| compound | space group | case | functional | remark | result | experiment |
|---|---|---|---|---|---|---|
| Cd8Ga8AsP7S8 | P1, triclinic | - | r²SCANh | - | calculated band gap including spin-orbit coupling 2.11 eV; calculated density 4.61 g/cm³; formation energy ΔEcp relative to the most competing phases 38 meV atom⁻¹ | - |
| Sc2SiAs | Cmcm, orthorhombic | - | r2SCAN | - | particle elongation (Gibbs–Wulff construction) 1.06; Wulff shape flatness 1.13; area fraction of the dominant facet family in the Wulff shape 67 %; Wulff-shape surface energy Σγ_hkl A_hkl/ΣA_hkl 0.90 J/m^2; formation energy of a 5-nanometer particle -1.043 eV atom⁻¹; equilibrium crystal shape (ECS) sphericity Ψ 0.83 | - |
| titanium(II) sulfide | P63/mmc, hexagonal | - | r2SCAN | - | B0 146 GPa | - |
| Zr2O | Pn-3m, cubic | no spin | r2SCAN | - | calculated density 5.80 g/cm³; E_coh 6.47 eV atom⁻¹; D(EF) 1.686 per eV per atom | - |
| Re5Co2 | R-3m, rhombohedral | - | r2SCAN | - | ΔHf 0.20 eV atom⁻¹ | - |
| AuCd-type NbPt | - | (011) slab | r2SCAN | - | surface formation energy 2.29 J/m^2 | - |
| Sc4HfN4 | R-3m, rhombohedral | - | LDA | - | B0 174 GPa | - |
| NiOsSb6 | C2/m, monoclinic | - | PBEsol | - | calculated density 8.39 g/cm³; formation energy ΔEcp relative to the most competing phases -18 meV atom⁻¹; D(EF) 0.05 per eV per atom | - |
| Ba2PdGa | R3m | - | r²SCAN+rVV10 | the magnetic order is undecided | largest atom-resolved magnetic moment 0.07 μB; Js 0.06 T; magnitude of the spin polarization at the Fermi level 43 % | - |
| ScZr4Te8 | R-3m, rhombohedral | - | r²SCAN+rVV10 | - | particle elongation (Gibbs–Wulff construction) 1; Wulff shape flatness 1.313; area fraction of the dominant facet family in the Wulff shape 49 %; Wulff-shape surface energy Σγ_hkl A_hkl/ΣA_hkl 0.54 J/m^2; formation energy of a 5-nanometer particle -0.994 eV atom⁻¹; equilibrium crystal shape (ECS) sphericity Ψ 0.89 | - |
| Ba7HoAl16O32 | P1, triclinic | - | r²SCAN0 | - | V/N 14.5 Å³/atom | - |
| Al2SbAs | I-42d | Zn on Al's site | the study of a defect (r²SCAN+rVV10, against HSE06's band edges) | - | mid-gap defect formation energy in the most favourable chemical-potential limit 0.15 eV | - |
| Hf2NbC3 | P-3m1, trigonal | - | r2SCAN | - | ΔHf -0.95 eV atom⁻¹ | - |
| Cs2V5O13 | I4mm, tetragonal | (110) slab | r²SCAN+U | - | surface formation energy 0.52 J/m^2 | - |
| KBaVO4 | Pnma | - | r2SCAN | - | calculated density 4.07 g/cm³; formation energy ΔEcp relative to the most competing phases -27 meV atom⁻¹; E_coh 5.58 eV atom⁻¹ | - |
| CaFe2O4-type strontium indium oxide | - | (100) slab | r2SCAN | - | surface formation energy 1.32 J/m^2 | - |
| Li5Mn2Fe3O10 | P-1, triclinic | - | r²SCAN+U | - | V/N 9.2 Å³/atom | - |
| CuCdVO4 | Cmcm, orthorhombic | - | an optimally tuned hybrid (PBE-based) | - | tuned short-range Hartree–Fock exchange fraction 26.0 %; spatial spread of the Wannier orbital on which the hybrid functional is tuned 2.42 Å² | - |
| beta-niobium monohydride | - | - | r2SCAN | - | B0 189 GPa | - |
| trivanadium tetrasulfide | C2/m, monoclinic | - | r²SCAN+rVV10 | - | V/N 16.4 Å³/atom | volume = 15.62 Å³/atom (diffraction) |
| Hf2ZrGe2 | P4/mbm | - | r2SCAN | - | V/N 19.0 Å³/atom | - |
| Cu16Zn8SnGe7S32 | P-42m, tetragonal | - | r²SCANh | - | magnetic moment per atom 0.00 μB/atom | - |
| MgRu2Si | Cmcm | - | r2SCAN | - | modulus of elasticity in shear 79 GPa; Young modulus 204 GPa | - |
| CaMg2P2 | P-3m1, trigonal | - | HSE06 | - | V/N 21.5 Å³/atom | - |